hexagonal close-packed Y (10-10), 18.7 Å film / GGA-PBEsol / vacuum work function 3.4 eV [expt.: Y (P63/mmc): work function = 3.1 eV (photoelectric measurement)]
tetragonal SiSn [I-4m2], gallium-on-tin substitution (Ga_Sn) (next to 2 Si and 2 Sn), 16.7% Ga / GGA-PBE / density of electronic states g(E) within roughly 0.4 eV on either side of the Fermi level 0.179 states/eV per atom